Computed values

With PBEsol, we obtain for SnSi$_2$Ge$_3$ (I$\bar{4}$m2) ((001) in-plane biaxial strain of +3%) (remark: without LO-TO splitting) an ω$_{max}$(Γ) of 359 cm-1.
Calculations on KFeTi3O8 (Cm) with PBE+U yield a ΔH$_f$ of -3.0 eV atom⁻¹.
Calculations on RuCo$_3$Si$_8$ (C2/m) (at a pressure of 3 GPa) with GFN1-xTB (tight binding) yield a volume of 14 Å^3/atom.
Calculations on a sheet of MoS2 (-1.6% uniaxial strain in its plane, at right angles to a shortest lattice vector) with PBE yield an E$_{vac}$ − E$_{CBM}$ of 4.2 eV.
With BLYP, we obtain for PtMn (P4/mmm) a D(E) averaged from about 0.4 eV below to about 0.4 eV above E$_F$ of 0.559 states/eV per atom and a max. atomic spin moment m$_s$ of 3.567 μ_B. In the lab, it shows an ordered moment of 4.3 μB (for Mn, at room temperature).
With LDA, we obtain for MnNiAl2 (P4/mmm) a volume of 12 Å^3/atom.
With PET-OMat-S (machine-learned potential), we obtain for AgAl (P$\bar{6}$m2) (+1.6% (0001) biaxial strain, out-of-plane dimension fixed) a ΔE vs. the undeformed cell of 4.565 meV per atom and an average in-plane stress (tensile positive) of 2.642 GPa.
Calculations on disodium oxide (Na$_2$O) (Pnma) with HSEsol yield a calculated E$_{gap}$ of 3.1 eV.